In2SnGeO7 (space group Cm)
functional: PBEsol
E_f: -1.65 eV/atom

Sr2PdAg (space group Fm-3m)
functional: revTPSS
remark: doubtful: it includes the strain energy of another functional's geometry
E_f: -0.27 eV/atom

S (space group C2/c)
functional: rev-vdW-DF2
volume: 24.2 A^3/atom
expt.: S (Fddd): volume 25.32 Å³/atom (diffraction)

Ba2IrCoCd4 (space group Amm2)
functional: r2SCAN
calculated band gap: 0.00 eV

Sc2Co3Sn2 (space group R3m), with the lattice vectors of Ti2Co3Sn2
functional: BEEF-vdW
density of states within about 0.2 eV of the Fermi energy: 0.652 states/eV per atom

C4H9Cl2F3O3PSeSb (space group P21/c)
functional: HISS+SOC
calculated band gap: 5.00 eV

Au2InSb2 (space group P63/mmc)
functional: rSCAN
calculated band gap: 0.00 eV

RhSeBr (space group P3m1)
functional: rev-vdW-DF2
remark: doubtful
m_h* (harmonic average over directions): 1.013 m_e

BaAu3Cu2 (space group P6/mmm), with the lattice vectors of BaPt3Cu2
functional: PBEsol
elastic stiffness constant C33: 242.2 GPa
elastic stiffness constant C44: 49.55 GPa
polycrystalline Poisson's ratio ν (Hill average): 0.349
polycrystalline P-wave velocity: 4.131 km s⁻¹
polycrystalline shear wave velocity: 1.990 km s⁻¹
Debye temperature (elastic): 256.0 K

PtPdGeSi (space group P4mm)
functional: LDA
elastic stiffness constant C13: 125.6 GPa
elastic stiffness constant C33: 363.1 GPa
elastic stiffness constant C44: 76.09 GPa
polycrystalline Poisson's ratio ν (Hill average): 0.334
polycrystalline P-wave velocity: 4.776 km s⁻¹
polycrystalline shear wave velocity: 2.386 km s⁻¹

Mn2GeI6 (space group C2/m)
functional: r2SCAN
m_h* (harmonic average over directions): 0.785 m_e
largest local spin magnetic moment μ_spin: 4.470 μB

COSe (space group R3m), biaxially strained by +4.5% in the (10-10) plane, cell otherwise fixed
functional: HSE06+D3
remark: without LO-TO splitting
highest Γ-point phonon frequency: 2068 cm^-1

Fe7Pb7F34 (space group C2/m)
functional: HSE06
remark: not the ground state
calculated band gap: 1.48 eV

TaCoNi (space group Cmcm)
functional: BEEF-vdW
E_f: -0.24 eV/atom

KBa2O6Cl (space group R-3m)
functional: PBEsol
remark: doubtful: two programs disagree under PBEsol
m_h* (harmonic average over directions): 2.506 m_e

GaSe (space group P63/mmc)
functional: LDA
E_f: -0.32 eV/atom
expt.: GaSe (phase not stated): formation enthalpy -161.2 kJ/mol

Ba3NiO4 (space group R-3c), +1% biaxial strain in the (0001) plane
functional: rigid-ion Morse (force field)
volume: 19.2 A^3/atom

BaSiO3 (space group R-3m), -1.5% biaxial strain in the (0001) plane
functional: r2SCAN
remark: doubtful: two programs disagree under PBEsol
energy difference ΔE with respect to the unstrained lattice: 6.917 meV per atom

Hf2CoNi3Si4 (space group Cm), +0.75% shear strain between [001] and [010]
functional: LDA
density of states within about 0.2 eV of the Fermi energy: 0.688 states/eV per atom

Pb5HgSe6 (space group C2/m), (001) in-plane biaxial strain of -1.5%
functional: GFN1-xTB (tight binding)
energy difference ΔE with respect to the unstrained lattice: 3.253 meV per atom
avg. in-plane stress (+ = tension): -1.350 GPa

ZnSnO2 (space group Imma)
functional: HSE06+D3
volume: 16.9 A^3/atom

PdSn3 (space group Cmce), biaxially strained by +3% in the (100) plane, cell otherwise fixed
functional: PBEsol
density of states within about 0.4 eV of the Fermi energy: 0.390 states/eV per atom
avg. in-plane stress (+ = tension): 5.021 GPa

NaFeF3 (space group Cmcm), -1% uniaxial strain along [010]
functional: PBEsol
magnetization M: 0.80 μ_B/atom

KInP2S7 (space group C2)
functional: r²SCAN+D3(BJ)
conduction-band effective mass: 1.72 m_e